DFT results

Formula	Space group	Case	Theory	Remark	Result	expt.
VZn₃	Pm3̄m	-	DFT (LDA)	-	N(E) within ~0.2 eV of E_F 0.453 states/eV per atom; Fermi-surface average of v_F 3.840 10⁵ m/s	-
Mo	Im-3m	-0.8% biaxial strain in the (001) plane	DFT (LDA)	-	N(E) within ~0.2 eV of E_F 0.630 states/eV per atom; Fermi-surface average of v_F 8.049 10⁵ m/s; orientationally averaged unscreened plasma frequency 9.001 eV; ħω_p,ab 9.004 eV; c-axis unscreened plasma energy 8.994 eV; ⟨ρλ⟩ (orientational average) 5.716 10⁻¹⁶ Ω m²	Mo (Im-3m): product of resistivity and mean free path 6.2 10⁻¹⁶ Ω m² (film, 295 K, by Fuchs' model, Fuchs-Sondheimer fit of resistivity against thickness); unstrained Mo (Im-3m): plasma energy 7.2 eV (295 K, Drude fit), plasma energy 7.5 eV
Cu	-	-	DFT (PBE)	-	N(E) within ~0.2 eV of E_F 0.307 states/eV per atom; Fermi-surface average of v_F 10.78 10⁵ m/s; orientationally averaged unscreened plasma frequency 8.894 eV; ⟨ρλ⟩ (orientational average) 6.739 10⁻¹⁶ Ω m²	plasma energy 9.3 eV (bulk)
rocksalt TaC	Fm3̄m	-	DFT (PBE)	-	N(E) within ~0.2 eV of E_F 0.320 states/eV per atom; Fermi-surface average of v_F 9.473 10⁵ m/s; orientationally averaged unscreened plasma frequency 8.190 eV; ⟨ρλ⟩ (orientational average) 7.001 10⁻¹⁶ Ω m²	plasma energy 7.9 eV (fit to optical phase data)
B2 CoAl	Pm3̄m	-	DFT (PBEsol)	-	N(E) within ~0.2 eV of E_F 0.406 states/eV per atom; Fermi-surface average of v_F 2.955 10⁵ m/s; Hill shear modulus 118.7 GPa; Young's modulus (Voigt–Reuss–Hill average) 295.7 GPa; C11 303.3 GPa; C12 139.5 GPa	Young's modulus 294 GPa (B2)
GaSbBP3	P3m1	on the lattice of GaAlBP3	PBE+D3	-	N(E) within ~0.2 eV of E_F 0.494 states/eV per atom	-
hcp Y	P6₃/mmc	-	DFT (PBEsol)	-	N(E) within ~0.2 eV of E_F 1.942 states/eV per atom; Fermi-surface average of v_F 2.783 10⁵ m/s; Hill shear modulus 27.15 GPa; Young's modulus (Voigt–Reuss–Hill average) 67.14 GPa; C11 76.98 GPa; C12 24.39 GPa	shear modulus 25.6 GPa (CRC handbook value), Young's modulus 63.2 GPa (single crystal, Hill average of measured single-crystal constants), C11 77.9 GPa (295 K, measured values compiled by Hearmon), C12 29.2 GPa (α, single crystal)
CsCl-type RhIn	Pm-3m	-	DFT (r2SCAN)	-	N(E) within ~0.2 eV of E_F 0.529 states/eV per atom; Fermi-surface average of v_F 4.242 10⁵ m/s; orientationally averaged unscreened plasma frequency 5.069 eV; ⟨ρλ⟩ (orientational average) 13.12 10⁻¹⁶ Ω m²	-
Ag	-	+0.75% biaxial strain parallel to (001)	revPBE	doubtful	N(E) within ~0.2 eV of E_F 0.275 states/eV per atom	-
CaNi₂As₂	I4/mmm	-	DFT (LDA)	-	N(E) within ~0.2 eV of E_F 0.464 states/eV per atom	-
half-Heusler MgNiSb	F-43m	-	DFT (PBEsol)	-	N(E) within ~0.2 eV of E_F 0.471 states/eV per atom; Fermi-surface average of v_F 6.869 10⁵ m/s; Hill shear modulus 48.28 GPa; Young's modulus (Voigt–Reuss–Hill average) 123.5 GPa; C11 160.1 GPa; C12 59.63 GPa	-
TaN	P6̄2m	at a pressure of 3 GPa	DFT (r2SCAN)	-	N(E) within ~0.2 eV of E_F 0.084 states/eV per atom; orientationally averaged unscreened plasma frequency 3.268 eV; ħω_p,ab 3.283 eV; c-axis unscreened plasma energy 3.239 eV; ⟨ρλ⟩ (orientational average) 35.97 10⁻¹⁶ Ω m²; bulk resistivity × MFP, basal plane 34.60 10⁻¹⁶ Ω m²	-
ordered Ta₀.₅Nb₀.₅N	P6̄m2	-	DFT (r2SCAN)	doubtful	N(E) within ~0.2 eV of E_F 0.046 states/eV per atom	-
Pd	-	-	DFT (LDA)	-	N(E) within ~0.2 eV of E_F 2.124 states/eV per atom; Fermi-surface average of v_F 2.966 10⁵ m/s; orientationally averaged unscreened plasma frequency 7.482 eV; ⟨ρλ⟩ (orientational average) 4.037 10⁻¹⁶ Ω m²	plasma energy 6.5 eV (crystalline, Drude range up to 0.16 eV, damping 0.16 eV, optical)
Au	-	at a pressure of 12 GPa	DFT (PBEsol)	-	N(E) within ~0.2 eV of E_F 0.273 states/eV per atom; Fermi-surface average of v_F 13.62 10⁵ m/s; Hill shear modulus 35.08 GPa; Young's modulus (Voigt–Reuss–Hill average) 100.4 GPa; C11 265.1 GPa; C12 229.2 GPa	Au (Fm-3m) at ambient pressure: shear modulus 28.2 GPa (polycrystal), Young's modulus 78 GPa (293 K); Au (fcc, Fm-3m) at ambient pressure: C11 187 GPa (single crystal), C12 163 GPa (298 K)
ZrNbC	R3m	on the lattice of TiNbC	DFT (r2SCAN)	-	N(E) within ~0.2 eV of E_F 0.587 states/eV per atom; Fermi-surface average of v_F 4.336 10⁵ m/s; orientationally averaged unscreened plasma frequency 5.096 eV; ħω_p,ab 5.027 eV; c-axis unscreened plasma energy 5.233 eV; ⟨ρλ⟩ (orientational average) 9.804 10⁻¹⁶ Ω m²	-
VTaC₂	P6̄m2	-	DFT (PBEsol)	-	N(E) within ~0.2 eV of E_F 0.559 states/eV per atom; Fermi-surface average of v_F 4.536 10⁵ m/s; orientationally averaged unscreened plasma frequency 5.474 eV; ħω_p,ab 4.692 eV; c-axis unscreened plasma energy 6.772 eV; ⟨ρλ⟩ (orientational average) 8.460 10⁻¹⁶ Ω m²	-
rock-salt ZrC	Fm-3m	-1.5% uniaxial strain along [110]	DFT (PBEsol)	-	N(E) within ~0.2 eV of E_F 0.152 states/eV per atom; Fermi-surface average of v_F 5.480 10⁵ m/s; orientationally averaged unscreened plasma frequency 3.183 eV; ⟨ρλ⟩ (orientational average) 31.13 10⁻¹⁶ Ω m²; strain energy 3.674 meV per atom; longitudinal stress in uniaxial tension (+) or compression (−) -6.173 GPa	-
Ti₂Cd	I4/mmm	-	DFT (LDA)	-	N(E) within ~0.2 eV of E_F 0.678 states/eV per atom; Fermi-surface average of v_F 2.907 10⁵ m/s	-
ScAu	Pm3̄m	-	optB88-vdW	-	N(E) within ~0.2 eV of E_F 0.759 states/eV per atom; Fermi-surface average of v_F 5.051 10⁵ m/s	-
B2 CaPd	-	-	DFT (PBEsol)	doubtful: the k-mesh, or the interpolation on it, may be too coarse	N(E) within ~0.2 eV of E_F 0.391 states/eV per atom; Fermi-surface average of v_F 6.344 10⁵ m/s	-
TaTiC₂	P4/mmm	-	DFT (LDA)	-	N(E) within ~0.2 eV of E_F 0.290 states/eV per atom; Fermi-surface average of v_F 6.863 10⁵ m/s; Hill shear modulus 239.4 GPa; Young's modulus (Voigt–Reuss–Hill average) 576.6 GPa; C11 629.7 GPa; C12 221.7 GPa	-
CoAuAl₂	Fm3̄m	-	DFT (PBEsol)	-	N(E) within ~0.2 eV of E_F 0.603 states/eV per atom; Fermi-surface average of v_F 5.131 10⁵ m/s; Hill shear modulus 31.58 GPa; Young's modulus (Voigt–Reuss–Hill average) 89.06 GPa; C11 173.0 GPa; C12 161.1 GPa	-
fcc La	-	-	DFT (r2SCAN)	-	N(E) within ~0.2 eV of E_F 1.802 states/eV per atom; Fermi-surface average of v_F 4.213 10⁵ m/s; orientationally averaged unscreened plasma frequency 5.497 eV; ⟨ρλ⟩ (orientational average) 7.944 10⁻¹⁶ Ω m²	-
SrAg₂Si₂	I4/mmm	-	rev-vdW-DF2	-	N(E) within ~0.2 eV of E_F 0.286 states/eV per atom	-
Ta₂RhAl₅	P4/mmm	-	revPBE+SOC	-	N(E) within ~0.2 eV of E_F 0.568 states/eV per atom	-
ordered Ta₀.₇₅Nb₀.₂₅C	Cmmm	-	DFT (PBE)	-	N(E) within ~0.2 eV of E_F 0.340 states/eV per atom	-
Rb	Im-3m	-1.6% biaxial strain in the (001) plane	DFT (r2SCAN)	-	N(E) within ~0.2 eV of E_F 0.829 states/eV per atom; Fermi-surface average of v_F 8.175 10⁵ m/s; orientationally averaged unscreened plasma frequency 3.804 eV; ħω_p,ab 3.807 eV; c-axis unscreened plasma energy 3.797 eV; ⟨ρλ⟩ (orientational average) 26.70 10⁻¹⁶ Ω m²	unstrained Rb (Im-3m): plasma energy 3.65 eV (from optical plasma edge, core polarisation neglected)
A15 Ta3Au	Pm-3n	-	DFT (LDA)	-	N(E) within ~0.2 eV of E_F 1.338 states/eV per atom	-
tetragonal YC2	I4/mmm	-	DFT (PBE)	-	N(E) within ~0.2 eV of E_F 0.257 states/eV per atom; Fermi-surface average of v_F 9.230 10⁵ m/s	-
Mo₃Ir	P6̄m2	-	DFT (PBE)	-	N(E) within ~0.2 eV of E_F 0.946 states/eV per atom; Fermi-surface average of v_F 4.154 10⁵ m/s	-
KTaSe3	Pm-3m	-	DFT (PBEsol)	-	N(E) within ~0.2 eV of E_F 0.422 states/eV per atom	-